Zr5AsPTe4 in R3m, +2% biaxial strain in the (0001) plane, other dimensions held
functional: PBE+D3(BJ)
density of states within about 0.4 eV of the Fermi level: 0.365 states/eV per atom
energy relative to the unstrained cell: 9.483 meV/atom
mean in-plane stress, positive in tension: 3.153 GPa

tin platinum selenide (SnPt4Se10), atomically thin sheet
functional: DFT (PBEsol)
lattice constant a: 3.723 Å
lattice constant b: 32.13 Å
mean distance to the nearest neighbour: 2.511 Å
height between the outermost atoms: 3.018 Å
shortest distance from Se to its first shell of neighbours: 2.494 Å
longest distance from Se to its first shell of neighbours: 2.698 Å

tetragonal indium manganese tin telluride (In2MnSnTe4) in I-42m, -1.6% biaxial strain parallel to (001)
functional: MACE-MPA-0 (machine-learned potential)
volume: 32.0 Å³ per atom

SnGe3S4 in Pm
functional: HSE06@PBE
calculated smallest direct gap: 1.844 eV
experimental value: Ge0.75Sn0.25S (Pnma): smallest direct gap = 1.43 eV (nanostructure, diffuse reflectance)

hexagonal zinc germanium dinitride (ZnGeN2) in P-6m2
functional: r2SCAN+rVV10
volume: 12.7 Å³ per atom
experimental value: ZnGeN2 (Pna21): volume = 11.40 Å³/atom (diffraction)

tetragonal gold monofluoride (AuF) in I4/mmm
functional: revTPSS
density of states within about 0.2 eV of the Fermi level: 0.998 states/eV per atom
mean Fermi velocity: 1.999 10⁵ m/s

WMoS2Te2 in P-6m2
functional: MACE-MPA-0+D3(BJ) (machine-learned potential)
shear modulus (Hill average): 30.70 GPa
Young's modulus (Hill average): 74.59 GPa
elastic constant C11: 145.6 GPa
elastic constant C12: 26.82 GPa
elastic constant C13: 7.76 GPa
elastic constant C33: 59.30 GPa

TaSbO5 in I4mm, at 6 GPa
functional: DFT (PBE)
volume: 18.1 Å³ per atom

orthorhombic Pd2GeSi in Pmc2_1, shear strain of +2.25% between the [001] and [010] directions
functional: SevenNet-0 (machine-learned potential)
energy relative to the unstrained cell: 0.949 meV/atom
shear stress: 0.858 GPa

LuPrSn6 in P4/mmm, -0.8% biaxial strain in the (001) plane
functional: SevenNet-0 (machine-learned potential)
volume: 26.6 Å³ per atom

rhombohedral ZnBi2SiO6 in R3
functional: r2SCAN meta-GGA
hole mass (harmonic mean over directions): 1.320 m_e

3R-tungsten disulphide in R3m, -3% biaxial strain parallel to (0001)
functional: PBE+D3(BJ)
lattice constant a: 3.062 Å
lattice constant c: 18.38 Å
density: 8.273 g/cm³
mean distance to the nearest neighbour: 2.390 Å
shortest distance from W to its first shell of neighbours: 2.390 Å
longest distance from W to its first shell of neighbours: 2.390 Å
experimental value: unstrained WS2 (3R, R3m): density = 7.73 g/cm³; unstrained WS2 (rhombohedral, R3m): a = 3.162, c = 18.5 Å